monoclinic yttrium scandium aluminum nitride Y$_{2}$ScAlN$_{4}$ (C2/m) (uniaxial strain ε = +2% along [010]) was studied in DFT-PBEsol, where its energy relative to the unstrained cell equals 4.080 meV/atom and its uniaxial stress, positive in tension equals 5.372 GPa.
Within DFT (LDA), Sc2Au2Ag3 (C2/m) (remark: doubtful: it includes the strain energy of another functional's geometry) is found to have an energy of formation of -0.5 eV/atom.
Within DFT-PBEsol, tetragonal strontium hafnium nickel oxide Sr$_{2}$HfNiO$_{6}$ (P4/mmm) (P4/mmm ordering, 33% unlike pairs) (remark: doubtful) is found to have a volume of 12 Å³/atom.
Within r²SCAN+rVV10, Ca2CrO3Cl (P4/nmm) is found to have a hole mass (harmonic mean over directions) of 2.823 m_e, a shear modulus (Hill average) of 58.18 GPa, a Young's modulus (Hill average) of 142.8 GPa, an elastic constant C11 of 228.0 GPa, an elastic constant C12 of 68.92 GPa and an elastic constant C13 of 46.29 GPa.
tetragonal Mn$_{2}$PbAl intermetallic (P4/mmm) was studied in DFT-PBEsol, where its lowest optical phonon at the zone centre (negative if imaginary) equals 60.55 cm⁻¹.
D03 Fe$_{3}$Ge was studied in DFT-r2SCAN (remark: doubtful), where its energy of formation equals 0.0 eV/atom.
In the lab, unstrained Sr2CuO3 (Immm) shows a volume of 14.54 Å³/atom (diffraction). orthorhombic distrontium cuprate (Sr$_{2}$CuO$_{3}$) (Immm) (+1.5% (100) biaxial strain) was studied in DFT-PBEsol, where its volume equals 15 Å³/atom.
Within DFT-r2SCAN, orthorhombic Ag$_{2}$GaBSe$_{4}$ (Ama2) (remark: doubtful: it includes the strain energy of another functional's geometry) is found to have an energy of formation of -0.3 eV/atom.
Within DFT-PBEsol, orthorhombic Y$_{2}$S$_{2}$Te (Immm) is found to have a theoretical band gap of 1.7 eV.
Within DFT (LDA), trigonal VPt$_{2}$SSe$_{5}$ (P3m1) is found to have a net moment of 0.1 μB/atom.
monoclinic lanthanum molybdenum carbide La$_{2}$Mo$_{2}$C$_{3}$ (C2/m) (+1.5% (100) biaxial strain) was studied in TM (remark: doubtful: the average over energy may be far from the value at the Fermi level itself, and can even change the other way), where its density of states within about 0.2 eV of the Fermi level equals 0.407 states/eV per atom.
TiWInC (P63mc) was studied in DFT-r2SCAN, where its elastic constant C33 equals 301.9 GPa, its elastic constant C44 equals 114.3 GPa, its Poisson's ratio (Hill average) equals 0.235, its longitudinal speed of sound in a polycrystal equals 5.616 km/s, its transverse speed of sound in a polycrystal equals 3.304 km/s and its elastic Debye temperature equals 446.3 K.